When CuCrO2 (delafossite 3R, R-3m) is measured, the formation enthalpy is -670.8 kJ/mol (powder, 298 K, third-law analysis of literature emf data with measured heat capacity). Within r2SCAN+U, 2H delafossite CuCrO₂ is found to have an enthalpy of formation of -1.76 eV/atom. Within AMSET without the carriers' screening of phonons (r2SCAN's bands fitted to HSE06's, with spin-orbit coupling), Cs2KBi (space group P63/mmc) (temperature: 600, bands: hse06, carriers: holes, doping: 19) is found to have a hole mobility at 600 K (AMSET) of 1 cm²/Vs, a hole drift mobility along the second-best axis at T = 600 K from AMSET of 0.0 cm²/Vs, a relative contribution of polar optical phonons to hole scattering in the pure crystal at 600 K of 90 %, a Fröhlich scattering rate for holes in the pristine material at 600 K of 591.1 per ps, a hole mobility at p = 10¹⁹ cm⁻³ and 600 K (AMSET) of 0.0 cm²/Vs and an AMSET electrical conductivity at 600 K for a hole concentration of 10¹⁹ cm⁻³ of 17 S/cm. Within rev-vdW-DF2, Ta₄BTe₄ (space group Pbam) is found to have an atomic volume of 24.6 Å3/atom. Ni2Cu3 (space group C2/m) was studied in r²SCAN, where its enthalpy of formation equals 0.04 eV/atom.